Computed values

monoclinic Mg$_{6}$CoNi$_{2}$ (P2, No. 3), +1% biaxial strain parallel to (001) by PBE => density of states within about 0.4 eV of the Fermi level 0.650 states/eV per atom, spin polarisation near the Fermi level -27.46 %, largest spin moment on one atom 0.992 μB
Sc3GaO6 (R3) by PBE0 => computed band gap 6.96 eV
trigonal GeSSe (P3m1, No. 156) by PET-MAD-S 1.6+D3(BJ) (machine-learned potential) => bulk modulus 39 GPa
trigonal MgGe$_{3}$Zn$_{2}$O$_{6}$ (P3m1, No. 156) by SevenNet-0 (machine-learned potential) => formation energy -1.33 eV/atom
Ga2AlAs3 (Imm2), +1.5% biaxial strain in the (001) plane, other dimensions held by PBE+D3(BJ) => computed band gap 0.69 eV
In4Te2SeS (P3m1) by PET-MAD-S 1.6+D3(BJ) (machine-learned potential) => formation energy -0.56 eV/atom
orthorhombic BaFe$_{2}$P$_{2}$I$_{2}$ (Immm, No. 71), (110)-layered antiferromagnetic order by PBE => largest spin moment on one atom 2.001 μB
monoclinic Co$_{3}$PdGe$_{4}$ (Pm, No. 6) by PET-OMat-S (machine-learned potential) => lowest optical phonon at the zone centre (negative if imaginary) 96.87 cm⁻¹
tetragonal AgY$_{2}$Ge$_{2}$ (P4/mbm, No. 127) by PET-OMat-S (machine-learned potential) (remark: without LO-TO splitting) => highest zone-center phonon frequency 231 cm-1
B2NP (P3m1), -0.5% uniaxial strain along [1-100] by GFN1-xTB (tight binding) => lowest optical phonon at the zone centre (negative if imaginary) 267.0 cm⁻¹
rhombohedral Cu$_{3}$Al$_{2}$S$_{6}$ (R3, No. 146) by PBEsol => computed band gap 0.00 eV
cubic LiW$_{2}$O$_{4}$ (Fd$\bar{3}$m, No. 227), at 3 gigapascals by PET-OMat-S (machine-learned potential) => volume 12.6 Å³/atom
cubic Au$_{2}$NiSn (F$\bar{4}$3m, No. 216) by LDA => density of states within about 0.2 eV of the Fermi level 0.507 states/eV per atom, mean Fermi velocity 6.857 10⁵ m/s
hexagonal tungsten monocarbide (WC) (P6$_{3}$mc, No. 186), with the lattice vectors of WN by PBE => mean Fermi velocity 3.837 10⁵ m/s
LiI (Fm-3m) by r2SCAN => hole mass (harmonic mean over directions) 0.825 m_e, melting point 553.7 K; vs observed: melting point 742 K (evaluated literature value)
tetragonal RbCa$_{2}$AsSe (I$\bar{4}$m2, No. 119) by r2SCAN => volume 40.6 Å³/atom